Simulation summary

GLLB-SC run on orthorhombic GeS (Pnma, No. 62), -2% uniaxial strain along [001] (remark: doubtful: the k-points may have missed a band edge, or a crossing of bands) finished: hole mass (harmonic mean over directions) = 0.505 m_e; vs experiment: unstrained GeS (orthorhombic layered, Pnma): hole mass = 2.44 m_e (along c, 77 K, ARPES)
MACE-MPA-0 (machine-learned potential) run on cubic BaF₂ (Fm3̄m, No. 225), -1% biaxial strain in the (110) plane finished: lowest optical phonon at the zone centre (negative if imaginary) = 162.0 cm⁻¹
DFT (LDA) run on Co₂IrSi₆ (cobalt iridium silicide) (Immm, No. 71) finished: formation energy = -0.58 eV/atom
DFT (LDA) run on WHfTe₄ (tungsten hafnium telluride), 2D sheet (remark: doubtful: it includes the strain energy of another functional's geometry) finished: formation energy = -0.21 eV/atom
WC run on Te (Pbam, No. 55), at 4 GPa (remark: doubtful: it includes the strain energy of another functional's geometry) finished: enthalpy relative to the Pm-3m structure = 3.36 meV/atom
PBE+D3(BJ) run on ordered W₀.₅Mo₀.₅Te₂ (P2₁/m, No. 11), +0.75% shear strain between [100] and [010] finished: density of states within about 0.4 eV of the Fermi level = 0.333 states/eV per atom, energy relative to the unstrained cell = 0.227 meV/atom, shear stress = 0.401 GPa
PBEsol+D3(BJ) run on Ba (P6/mmm) finished: volume = 51.2 Å³/atom; vs experiment: Ba (Im-3m): volume = 63.44 Å³/atom (300 K, diffraction)
DFT-PBE run on ordered Ge₀.₅Si₀.₅O₂ (I4̄, No. 82), +2.25% biaxial strain in the (001) plane, other dimensions held finished: mean distance to the nearest neighbour = 1.658 Å, shortest distance from Ge to its first shell of neighbours = 1.756 Å, longest distance from Ge to its first shell of neighbours = 1.756 Å
DFT-PBE run on ordered Sc₀.₅In₀.₅N (R3̄m, No. 166), +1.5% uniaxial strain along [0001] finished: lowest optical phonon at the zone centre (negative if imaginary) = 116.5 cm⁻¹, mean electronic relative permittivity = 9.333, long-wavelength refractive index (mean over directions) = 3.055, birefringence (extraordinary less ordinary index) = -0.023
DFT (LDA) run on MnNi₂Ge₂ (manganese nickel germanide) (Cmcm, No. 63), -1% biaxial strain in the (100) plane (remark: doubtful) finished: longest distance from Mn to its first shell of neighbours = 2.680 Å, strain normal to the (100) plane = 0.955 %
LAK run on HfTaN₂ (hafnium tantalum nitride) (P6̄m2, No. 187) finished: formation energy = -1.31 eV/atom
PBE+rVV10L run on NiAs-type FeTe, +0.5% uniaxial strain along [0001] finished: density of states within about 0.2 eV of the Fermi level = 0.832 states/eV per atom, mean Fermi velocity = 3.481 10⁵ m/s, spin polarisation near the Fermi level = -8.93 %, largest spin moment on one atom = 1.550 μB; vs experiment: unstrained FeTe (P4/nmm): ordered moment = 2.3 μB (for Fe, approximate)
r2SCAN+rVV10 run on CoNi₄Si₁₀ (cobalt nickel silicide) (R3̄m, No. 166), +2% uniaxial strain along [0001] finished: volume = 12.9 Å³/atom
DFT-PBEsol run on rhombohedral TiBaO₃ finished: formation energy = -3.19 eV/atom; vs experiment: TiBaO3 (P4mm): formation enthalpy = -1653 kJ/mol (298 K)
optB88-vdW run on SbVC2, sheet (remark: doubtful) finished: electron affinity = 5.33 eV
LAK run on ordered Cd₀.₅Mg₀.₅S₀.₅Se₀.₅ (Pmm2, No. 25) finished: formation energy = -1.22 eV/atom